Simulation summary

Within HSE06@PBE, Cd2SeTe [P3m1] is found to have a calculated band gap of 0.94 eV.
Within GGA-PBEsol, an ultrathin sheet of TlI (biaxially strained in plane by +1%) is found to have a calculated band gap of 2.58 eV.
cubic InP [F-43m, no. 216] ([110]–[001] shear strain: +3.6%) was studied in GGA-PBEsol, where its mean distance to the nearest neighbour equals 2.529 Å, its shortest distance from In to its first shell of neighbours equals 2.529 Å and its longest distance from In to its first shell of neighbours equals 2.556 Å.
Within WC, Hf3ZrO8 [C222, no. 21] is found to have a mean electron mass of 0.64 electron masses.
Within PET-OMAD-S (machine-learned potential), Pb2Cd2CuAu [F222, no. 22] (uniaxial strain ε = +3% along [001]) is found to have a volume of 22.2 Å³ per atom.
Within rev-vdW-DF2, Cr2SeTe [P4mm] is found to have a density of states within about 0.2 eV of the Fermi level of 0.772 states/eV per atom, a mean Fermi velocity of 2.224 10⁵ m/s, a spin polarisation near the Fermi level of 47.10 % and a largest spin moment on one atom of 0.346 μB.
Within r²SCAN, ZnLiH2 [P4/mmm, no. 123] is found to have a lattice constant a of 3.562 Å, a lattice constant c of 2.859 Å, a density of 3.402 g/cm³ and a mean distance to the nearest neighbour of 1.907 Å.
Within revPBE+D3(BJ), sphalerite ZnTe (-1.2% biaxial strain parallel to (001)) is found to have a calculated band gap of 1.52 eV. Experiment gives unstrained ZnTe (F-43m) a band gap of 2.26 eV.
Al3Mn2Y [P6/mmm, no. 191] was studied in GGA-PBEsol, where its density of states within about 0.4 eV of the Fermi level equals 0.815 states/eV per atom, its spin polarisation near the Fermi level equals -27.27 % and its largest spin moment on one atom equals 2.460 μB.
Within DFT-LDA, Mn2P2O7 [P2_1/c, no. 14] (remark: not the ground state) is found to have a largest spin moment on one atom of 4.048 μB and an energy relative to the C2/m structure of -0.12 meV/atom.
GaSb [Pmmn, no. 59] was studied in PW91, where its density of states within about 0.4 eV of the Fermi level equals 0.490 states/eV per atom.
AgNO3 [R3c] was studied in SevenNet-0 (machine-learned potential), where its energy of formation equals -0.33 eV per atom. In experiments on AgNO3 (Pbca), the formation enthalpy is -124.39 kJ/mol (298.15 K).
Fe4GdP12 [Im-3, no. 204] was studied in PBE+U, where its volume equals 13.9 Å³ per atom. Experiment gives it a volume of 13.93 Å³/atom (diffraction).
Within HSE06@PBE, HgAgAsS3 [Cc, no. 9] (under biaxial strain of -4.5% in the (001) plane, other dimensions fixed) is found to have a calculated smallest direct gap of 2.136 eV. In experiments on unstrained HgAgAsS3 (Cc), the band gap is 1.9 eV (powder).
Within MACE-MPA-0+D3(BJ) (machine-learned potential), HBr phase III (remark: doubtful: it relaxed to a cell whose proportions differ from the given one's by over 8%) is found to have a volume of 23.8 Å³ per atom. When it is measured, the volume is 23.36 Å³/atom (diffraction).
Mn2GaAl2Pb [P4mm] was studied in PET-OMat-S (machine-learned potential), where its energy of formation equals 0.02 eV per atom.
ZnScInO4 [R3m, no. 160] (fixed InGaZnO4 cell) was studied in DFT-LDA, where its hole mass (harmonic mean over directions) equals 1.700 m_e.
Within optB88-vdW, InGaBN3 [P3m1, no. 156] is found to have a mean electron mass of 0.16 electron masses.
Within r²SCAN, BaS [P63/mmc] (started as wurtzite) is found to have a volume of 40.0 Å³ per atom. In the lab, BaS (Fm-3m) shows a volume of 32.58 Å³/atom (diffraction).
Within GGA-PBE, AgNi [Pm-3m, no. 221] (remark: doubtful) is found to have a density of states within about 0.2 eV of the Fermi level of 1.294 states/eV per atom and a spin polarisation near the Fermi level of -69.75 %.
Within GGA-PBEsol, ZnCd3S4 [Pm, no. 6] (-1% biaxial strain parallel to (001)) is found to have a longest distance from Cd to its first shell of neighbours of 2.531 Å and a strain normal to the (001) plane of 0.849 %.
TiSSe [P-3m1, no. 164] (fixed MoSSe cell) was studied in GGA-PBE, where its density of states at the Fermi level equals 0.399 states/eV per atom.
Zn2SeTe [R3m] (+1.5% biaxial strain in the (0001) plane) was studied in PET-OMat-S (machine-learned potential), where its volume equals 27.2 Å³ per atom.
ZrAl2SrO6 [R32, no. 155] was studied in GGA-PBEsol, where its volume equals 10.2 Å³ per atom.